First-principles data

| Compound | Symmetry | Case | measured | Theory | Remark | Result |
|---|---|---|---|---|---|---|
| delta-HAlO2 | Pmn2_1, no. 31 | +3% biaxial strain in the (001) plane | unstrained HAlO2 (Pmn21): volume = 7.05 Å³/atom (diffraction) | r²SCAN+rVV10 | - | mean atomic volume 7.3 Å3/atom |
| hcp Ru | P6_3/mmc, no. 194 | - | - | EAM (force field) | without LO-TO splitting | ω_max(Γ) 318 cm⁻¹ |